Sc2GaSb in Cmcm
functional: MACE-MPA-0 (machine-learned potential)
volume: 23.1 Å³ per atom

15R-SiC, strained +0.75% in shear between [112̄0] and [11̄00]
functional: AK13
remark: doubtful
mean electron mass: 0.39 electron masses
measured: unstrained SiC (15R, R3m): electron mass 1 m_e

TaTiW2 in Fm-3m
functional: PET-MAD-S 1.6 (machine-learned potential)
shear modulus (Hill average): 46.00 GPa
Young's modulus (Hill average): 128.0 GPa
elastic constant C11: 244.0 GPa
elastic constant C12: 173.2 GPa
elastic constant C44: 54.81 GPa
Poisson's ratio (Hill average): 0.392

Al₅Ga₃N₇Sb in P3m1
functional: r2SCAN+D3(BJ)
remark: doubtful: it includes the strain energy of another functional's geometry
energy of formation: -1.08 eV per atom

COTe in R3m, at p = 1 GPa
functional: HSE06+D3
lowest optical phonon at the zone centre (negative if imaginary): 88.45 cm⁻¹

VMnAl2 in P4/mmm, +1.5% biaxial strain in the (001) plane
functional: DFT-PBEsol
volume: 13.4 Å³ per atom

C₃S₈ in P1̄
functional: HSE06+D3(BJ)
calculated smallest direct gap: 2.588 eV

La2GeCl2 in R-3m, +2.4% biaxial strain in the (0001) plane, other dimensions held
functional: rev-vdW-DF2
mean electron mass: 0.46 electron masses

TiMg₆O₈ in Fm3̄m, -1% [001] uniaxial strain
functional: hybrid DFT (HSE06)
remark: doubtful
mean electron mass: 2.82 electron masses

PbMg₃H₂ in Cmcm
functional: r2SCAN+SOC
volume: 15.9 Å³ per atom

Ga₂B₃N₅ in Cm
functional: DFT-PBEsol
energy of formation: -0.81 eV per atom

AuAgCa₂As₂ in P6̄m2
functional: AM05
density of states within about 0.2 eV of the Fermi level: 0.048 states/eV per atom

Mg₅SeTe₄ in I4̄
functional: DFT-PBEsol
volume: 31.8 Å³ per atom

Ga₂Te₃ in P6₁
functional: DFT (r2SCAN)
hole mass (harmonic mean over directions): 0.392 m_e
measured: Ga2Te3 (α, cubic, F-43m): hole mass 0.23 m_e

MgFeC2O6 in R-3
functional: BLYP
volume: 10.0 Å³ per atom

Zn₃Cu₂AuHf₃ in P6̄2m
functional: DFT (r2SCAN)
calculated band gap: 0.00 eV

TlAgSiSe₄ in I4̄
functional: r2SCAN-L
mean electron mass: 0.16 electron masses

Pb8S5SeTe2 in P2/m, +3% uniaxial strain along [001]
functional: hybrid DFT (HSE06)
calculated band gap: 0.46 eV

ReVMo₂S₈ in Imm2, under biaxial strain of +2.4% in the (010) plane
functional: hybrid DFT (HSE06)
calculated band gap: 0.69 eV

Co₃W in R3̄m
functional: SevenNet-l3i5 (machine-learned potential)
volume: 11.6 Å³ per atom
measured: Co3W (P63/mmc): volume 11.69 Å³/atom (diffraction)

GaIr₄Ca₂Si₃ in P4̄m2
functional: DFT (r2SCAN)
bulk modulus: 163 GPa

MnNa₂I₆ in Fm3̄m
functional: vdW-DF2
density of states within about 0.2 eV of the Fermi level: 0.402 states/eV per atom
spin polarisation near the Fermi level: 23.32 %
largest spin moment on one atom: 3.325 μB

Mo₃Ru in P2₁/m
functional: DFT-PBEsol
energy of formation: 0.23 eV per atom

RuCaO₄ in I4₁/amd, under biaxial strain of -3% in the (001) plane
functional: DFT (r2SCAN)
volume: 14.2 Å³ per atom